DFT results

Experimentally, AgTlSe (Pnma) has a volume of 25.11 Å³/atom (diffraction). We ran DFT-r2SCAN on AgTlSe [Pnma] and found that its average volume per atom is 24.8 Å3/atom.